K2MnU3O11 (R-3c): theory against experiment

### Volume
| source | value | notes |
|---|---|---|
| r²SCAN+U | 14.66 Å³/atom | calculated |
| lab | 14.58 Å³/atom | 296 K, diffraction |